Simulation summary

| crystal | space group | case | method | calculated min. direct gap [eV] | measured |
|---|---|---|---|---|---|
| monoclinic RbBS3 | P21/c | - | WC | 2.368 | - |
| monoclinic PdSeO3 | C2/m | - | HSE06 | 2.510 | - |
| rhombohedral Zn3BeS2Se2 | R3m | - | HSE06 | 2.873 | - |
| (100)-oriented tetragonal ordered AgIn0.5Ga0.5Te2 surface | I-42m | d_slab = 12.5 Å | r2SCAN+D3(BJ)-ATM | 0.988 | AgIn0.5Ga0.5Te2 (alloy, I-42d): band gap = 1.12 eV (film, 295 K, optical absorption edge) |
| monoclinic BiSbS3 | C2/m | - | HSE06+D3 | 1.686 | - |
| (010)-oriented monoclinic InCdAgSe3 surface | Cm | d_slab = 10.7 Å | HSE12s | 1.907 | - |
| PbCd3S4 | Cm | (010) surface, 6.3 Å film | PBEsol | 1.841 | - |
| Hf2SnSe5Te | Cm | - | HSE06+D3 | 1.255 | - |
| rhombohedral ordered Hg0.4Zn0.6Se0.2Te0.8 | R3m | - | HSE06 | 0.507 | - |
| (010)-oriented monoclinic In2F3 surface | C2/m | d_slab = 6.5 Å | EV93 | 1.517 | - |
| tetragonal LiO2Cl | P42/ncm | atomically thin sheet, 3-layer slab | HSE06+D3 | 4.562 | - |
| (010)-oriented orthorhombic SrS3 surface | Aea2 | d_slab = 8.1 Å | HISS | 3.050 | - |